Q: What does DFT (PBEsol) give for niobium(V) oxide (I4/mmm, no. 139)?
A: The E<sub>form</sub> is -2.59 eV atom⁻¹.
When Nb2O5 (phase not stated) is measured, the formation enthalpy is -454 kcal/mol (298 K).

Q: What does PBE0@PBE give for ordered In<sub>0.5</sub>Ga<sub>0.5</sub>S (P6<sub>3</sub>mc, no. 186)?
A: The calculated minimum vertical band gap is 2.483 eV.

Task: estimate the PET-OMat-S (machine-learned potential) result for Tl<sub>2</sub>Ga<sub>2</sub>SeTe<sub>3</sub> (Fmm2, no. 42).
Answer: E<sub>form</sub> -0.42 eV atom⁻¹

Q: What does RPBE give for In3AlN4 (Cm) (+0.75% biaxial strain in the (001) plane)?
A: The electron effective mass is 0.06 m0.

Task: estimate the revPBE result for ordered In<sub>0.5</sub>Ga<sub>0.5</sub> (Aem2, no. 39).
Answer: calculated band gap 0.00 eV

Q: What does WC give for rock-salt scandium nitride?
A: The N(E) within ~0.2 eV of E<sub>F</sub> is 0.029 states/eV per atom, the polycrystalline shear modulus in the Voigt-Reuss-Hill approximation is 168.0 GPa, the Hill Young's modulus E<sub>H</sub> is 398.9 GPa, the C<sub>11</sub> is 428.3 GPa, the C<sub>12</sub> is 105.1 GPa and the C<sub>44</sub> is 172.4 GPa.

Q: What does DFT (PBE) give for YZr<sub>3</sub> (Pm-3m, no. 221)?
A: The crystal density is 6.050 g/cc, the mean nearest-neighbor separation is 3.277 Å, the cell length a is 4.634 Å and the mean distance d<sub>avg</sub> of the 12 nearest atoms from the Y site is 3.277 Å.

Q: What does MACE-MPA-0+D3(BJ) (machine-learned potential) give for Ag5F3I2 (Immm) (at 4.5 GPa)?
A: The atomic volume is 18.0 Å³/atom.

Q: What does PET-MAD-S 1.6 (machine-learned potential) give for ordered Cd<sub>0.5</sub>Hg<sub>0.5</sub>S (P4/mmm, no. 123)?
A: The C<sub>44</sub> is 30.20 GPa.

Task: estimate the DFT (PBEsol) result for Y<sub>2</sub>ScInN<sub>4</sub> (R3m, no. 160) (biaxially strained by -1.5% in the (0001) plane).
Answer: ε<sub>zz</sub> (z normal to the (0001) plane) 0.846 %

Q: What does DFT (PBE) give for ordered MgS<sub>0.5</sub>Te<sub>0.5</sub> (P-6m2, no. 187)?
A: The atomic volume is 22.3 Å³/atom.

Task: estimate the LDA (VWN) result for ordered Sc<sub>0.75</sub>In<sub>0.25</sub>N (R-3m, no. 166).
Answer: electron effective mass 0.42 m0

Q: What does rSCAN give for In<sub>2</sub>AlP<sub>2</sub>As (P3m1, no. 156) (same cell size and shape as In<sub>2</sub>GaP<sub>2</sub>As)?
A: The calculated minimum vertical band gap is 1.064 eV.

Task: estimate the CHGNet 0.3.0 (machine-learned potential) result for Lu (P63/mmc).
Answer: atomic volume 29.9 Å³/atom
As measured, Lu (P63/mmc) has a volume of 29.50 Å³/atom (diffraction).

Task: estimate the DFT (PBEsol) result for 2H-CdI2 (P-3m1).
Answer: calculated minimum vertical band gap 2.182 eV
When CdI2 (P63mc) is measured, the smallest direct gap is 3.8 eV (at an unstated temperature, by optical reflectivity, on a single crystal).

Task: estimate the MACE-MPA-0 (machine-learned potential) result for MgSn<sub>2</sub>O<sub>5</sub> (Cmcm, no. 63).
Answer: atomic volume 13.4 Å³/atom